Formula  Space group  Case  experimental value  Theory  Remark  Calculated electronic band gap [eV]
FrMnBi  P4/nmm  -  -  DFT-HSE06  -  0.91
CdZn<sub>4</sub>SeTe<sub>4</sub>  Cm  shear strain of +2.4% between the [0001] and [1-100] directions  -  DFT-PBEsol  doubtful: it relaxed to a cell whose proportions differ from the given one's by over 8%  0.32
PF<sub>3</sub>  Ama2  -  -  rev-vdW-DF2  -  5.66
NpCl<sub>3</sub>  P6<sub>3</sub>/m  -  -  N12  -  0.36
Sc<sub>4</sub>ZrO  C2/c  uniaxially strained by +1.5% along [100]  -  vdW-DF2  -  0.00
Hf<sub>2</sub>SnS<sub>4</sub>Se<sub>2</sub>  P3m1  -  -  HSE06+D3  -  1.32
rhombohedral beta-CuCNS  -  -  band gap 3.6 eV (beta, hexagonal (rhombohedral), powder, UV-visible absorption)  HSEsol  -  3.36
MnTcF6  Fm-3m  spins ferromagnetic  -  DFT-HSE06  -  3.53